With DFT (r2SCAN), we obtain for Rh3SrSi2 [#74] a volume of 16.5 Å³ per atom. Calculations on GaFrGe [#187] with DFT (r2SCAN) yield a volume of 33.5 Å³ per atom. Calculations on InZn3Ca3 [#12] with DFT (r2SCAN) yield a volume of 25.4 Å³ per atom. Calculations on double perovskite MnNiEu2O6 with r2SCAN+U yield a volume of 11.1 Å³ per atom. With r2SCAN+rVV10, we obtain for Ni5SbTe2 [#139] a volume of 16.9 Å³ per atom. With DFT (r2SCAN), we obtain for Pd4La2CaSb3 [#115] a volume of 23.5 Å³ per atom. With DFT (r2SCAN), we obtain for AlCoGd3S7 [#173] a volume of 20.8 Å³ per atom. With r2SCAN+rVV10, we obtain for CuUBaAs3 [#63] a volume of 24.9 Å³ per atom. With DFT (r2SCAN), we obtain for Ce5Sn3 [P63/mcm] a volume of 32.5 Å³ per atom. In the lab, Ce5Sn3 (I4/mcm) shows a volume of 30.59 Å³/atom (diffraction). With r2SCAN+rVV10, we obtain for RbLiTlSe2 [C2/m] a volume of 31.3 Å³ per atom. With DFT (r2SCAN), we obtain for ZnBe2H6 [#72] a volume of 8.9 Å³ per atom. With DFT (r2SCAN), we obtain for CrCo2Zn2 [I4/mmm] a volume of 12.0 Å³ per atom. With DFT (r2SCAN), we obtain for CdKClF2 [#123] a volume of 20.3 Å³ per atom. With DFT (r2SCAN), we obtain for ErYO2CN2 [#156] a volume of 13.7 Å³ per atom. Calculations on Ga2CaSb2 [#194] with r2SCAN+rVV10 yield a volume of 27.5 Å³ per atom. Calculations on CrMo14Nb [#123] with DFT (r2SCAN) yield a volume of 15.5 Å³ per atom. Calculations on Pu2OCl3 [C2/m] with r2SCAN+U yield a volume of 24.4 Å³ per atom. Calculations on AlFeTeO6 [#163] with r2SCAN+U yield a volume of 10.2 Å³ per atom. Calculations on LaGaAl [C2/m] with DFT (r2SCAN) yield a volume of 23.4 Å³ per atom. With r2SCAN+U, we obtain for NiHgSrF6 [#163] a volume of 15.6 Å³ per atom. Calculations on Sn4V6Zr [#166] with DFT (r2SCAN) yield a volume of 17.4 Å³ per atom. Calculations on RuMnTaTi [#99] with DFT (r2SCAN) yield a volume of 14.3 Å³ per atom. With r2SCAN+U, we obtain for NpMnTlCl6 [#163] a volume of 31.8 Å³ per atom. With DFT (r2SCAN), we obtain for GaIn4Co2Zr4 [#10] a volume of 19.7 Å³ per atom.